Calculated properties

crystal, space group, system, lab value, functional, remark, result
GaBP2, P3m1, -, -, PBEsol, -, "elastic tensor component C33 310.4 GPa; elastic tensor component C44 66.54 GPa; VRH Poisson's ratio 0.205; theoretical Vickers hardness (Hv, empirical model) 12.37 GPa; vL (polycrystal) 7.622 km s⁻¹; transverse sound velocity vt of the polycrystalline aggregate 4.641 km s⁻¹"
Cl2 Mg1, -, "sheet, at the lattice parameters of MgBr2", -, PBEsol, -, ionization potential (IP) 8.16 eV
Rb2PbO3, Cmcm, -, -, SevenNet-0 (machine-learned potential), without LO-TO splitting, highest optical phonon frequency at Γ 548 1/cm
cubic ReO3, Pm-3m, (110) in-plane biaxial strain of +1.5%, unstrained ReO3 (Pm-3m): volume 13.02 Å³/atom (diffraction), PBEsol, -, mean atomic volume 13.6 Å³/atom
Au3 Cu1 Sn4, P2/m, (010) in-plane biaxial strain of -0.8%, -, PBE, -, theoretical band gap 0.00 eV
MnFe2CoNi8, Pmm2, +1.2% uniaxial strain along [010], -, PBE, -, mean atomic volume 11.2 Å³/atom
YLaTaNbO8, P2, -, -, PBEsol, -, hole eff. mass (directional harmonic avg.) 2.067 m₀
Ga4 S3 Se1, P3m1, (0001) in-plane biaxial strain of +0.5%, -, PBE+D3(BJ), without LO-TO splitting, highest optical phonon frequency at Γ 346 1/cm
Pb5 S2 Se3, R-3m, -, -, LDA, -, formation energy per atom -0.66 eV/atom
Ag5VF8, C2, -, -, r2SCAN, -, magnetic moment per atom 0.14 μB per atom
Si, C2/m, (001) in-plane biaxial strain of -0.8%, "unstrained Si (cubic, Fd-3m): density 2.33 g/cm³ (298 K)", PBEsol, -, cell length a 13.71 Å; unit cell dimension b 3.816 Å; cell parameter along the c axis 6.366 Å; theoretical density 2.256 g/cm^3; mean NN distance 2.335 Å; shortest Si–neighbor distance in the first coordination shell 2.319 Å
alpha-Si3N4, P31c, (0001) in-plane biaxial strain of -0.75%, "unstrained Si3N4 (P31c): optical gap 5.6 eV (powder, diffuse reflectance edge)", HSE06, -, theoretical minimum direct energy gap 6.309 eV